Computed values

orthorhombic YSc2AlN4 in Cccm, No. 66 by GGA-PBE -> volume 12 Å3/atom
antifluorite Li2Se by HSE06@PBE -> calculated electronic band gap 3.8 eV
tetragonal LiFeO2 in I4_1/amd, No. 141 by GGA-PBE -> calculated electronic band gap 0.0 eV
4H-SiC in P6_3mc, No. 186, started as P63mc (form 1) by TPSS (remark: doubtful: it includes the strain energy of another functional's geometry) -> formation energy per atom -0.4 eV atom⁻¹ [observed: formation enthalpy = -66.6 kJ/mol, or -0.345 eV/atom (4H)]
orthorhombic RhCo in Imma, No. 74 by SevenNet-l3i5 (machine-learned potential) -> bulk modulus K 182 GPa
hexagonal Ru2Ni in P6_3/mmc, No. 194 by GGA-PBEsol -> density of states N(E) averaged over approximately EF ± 0.2 eV 1.133 states/eV per atom, Drude plasma energy ħω_p averaged over directions 6.635 eV, basal-plane Drude plasma energy ħω_p 6.802 eV, unscreened plasma frequency along c 6.287 eV, directionally averaged resistivity–mean free path product 5.465 10⁻¹⁶ Ω m², product of resistivity and electron mean free path in the ab plane 5.488 10⁻¹⁶ Ω m²
rhombohedral Rb2CdSe2O6 in R-3m, No. 166 by r²SCAN -> calculated electronic band gap 4.4 eV [observed: band gap = 4.75 eV (powder, UV-vis diffuse reflectance)]
Li6ZnO4 in P42/nmc, +1.5% biaxial strain in the (001) plane, other dimensions held by PET-OMAD-S (machine-learned potential) -> E(ε) − E(0) 2.731 meV atom⁻¹, ⟨σ∥⟩ (tension positive) 3.199 GPa
monoclinic Sn2Zn2SSe3 in Pm, No. 6, at 2 GPa by rev-vdW-DF2 -> crystal density 5.546 g/cm3, average nearest-neighbor distance 2.468 angstrom, average distance from the Zn site to its first coordination shell 2.909 angstrom
orthorhombic ZrHf3O8 in C222, No. 21 by SevenNet-l3i5+D3(BJ) (machine-learned potential) -> isotropic shear modulus μ (Hill approximation) 42.05 GPa, E_Hill 117.3 GPa, polycrystalline Poisson's ratio ν (Hill average) 0.395, vL (polycrystal) 5.732 km/s, polycrystalline transverse sound velocity 2.387 km/s, elastic-constant Debye temperature TD 332.4 K
HfSn3S8, two-dimensional crystal by GGA-PBEsol -> VBM depth below vacuum 6.6 eV
trigonal HgZnSe2 in P3m1, No. 156 by LDA (remark: without LO-TO splitting) -> maximum zone-center phonon frequency (no LO-TO splitting) 218 cm⁻¹
PdNi3 in Cmmm by PET-OMat-S (machine-learned potential) -> bulk modulus K 189 GPa
orthorhombic Cd3ZnTe2Se2 in Cmm2, No. 35 by revPBE+D3 -> effective mass of electrons 0.08 m₀
monoclinic AlIn5As6 in Cm, No. 8, -1% uniaxial strain along [010] by GGA-PBEsol -> longest As bond length in the first coordination shell 2.642 angstrom, average transverse strain 0.303 %
MoSbBr in P-6m2, at 2 GPa by LDA -> volume 21 Å3/atom